At the r2SCAN+D4 level, CdHgS₂ [R3m, no. 160] (uniaxial [112̄0] strain of +1%) shows a ΔE vs. the undeformed cell of 0.347 meV/atom and a σ (uniaxial, tension positive) of 0.437 GPa.
According to PET-OMat-S (machine-learned potential), TiGa₃ [Pm3̄m, no. 221] (same cell size and shape as ScGa₃) has a lowest optical phonon frequency at Γ (imaginary shown as negative) of 114.0 cm⁻¹.
At the MACE-MPA-0 (machine-learned potential) level, In₁₀GaSn [C2, no. 5] (biaxially strained by +2.4% in the (001) plane) shows an atomic volume of 26.7 Å³ per atom.
At the DFT (PBE) level, HfZr₃O₈ [P4̄m2, no. 115] shows an enthalpy of formation of -3.44 eV atom⁻¹.
According to r2SCAN meta-GGA, LaLuAl₂O₆ [R32, no. 155] has a theoretical band gap Eg of 5.41 eV.
According to DFT (PBE), IrNiSi2 [Pmn21] (+3% biaxial strain in the (001) plane, other dimensions held) has an average nearest-neighbor distance of 2.395 Å, a d_min(Si–first shell) of 2.391 Å and a longest Si bond length in the first coordination shell of 2.852 Å.
At the PBE+D4 level, B3 MgTe shows an atomic volume of 33.9 Å³ per atom. Experimentally, MgTe (P63mc) has a volume of 32.42 Å³/atom (diffraction).
At the DFT (PBE) level, Pd₄GeSi [P6̄, no. 174] (-2.25% (0001) biaxial strain, out-of-plane dimension fixed) shows a D(E) averaged from about 0.4 eV below to about 0.4 eV above EF of 0.215 states/eV per atom, a ΔE vs. the undeformed cell of 18.91 meV/atom and a mean in-plane stress σ∥ (positive = tensile) of -9.458 GPa.